With r²SCAN+rVV10, we obtain for a sheet of germanium selenide (+0.75% in-plane biaxial strain) an ionization potential of 4.8 eV.
Calculations on niobium arsenide (I4_1md) with PET-OMat-S (machine-learned potential) yield a shear modulus (Hill average) of 86.38 GPa, a Young's modulus (Hill average) of 219.8 GPa, an elastic constant C11 of 258.2 GPa, an elastic constant C12 of 153.2 GPa, an elastic constant C13 of 108.1 GPa and an elastic constant C33 of 213.0 GPa.
Calculations on A15 vanadium-gallium with BLYP yield a computed band gap of 0.0 eV. When it is measured, the band gap is 0 eV (a metal, no gap).
With GLLB-SC, we obtain for LiBiSeTe (Pmn21) (+1% uniaxial strain along [001]) a hole mass (harmonic mean over directions) of 0.667 m_e.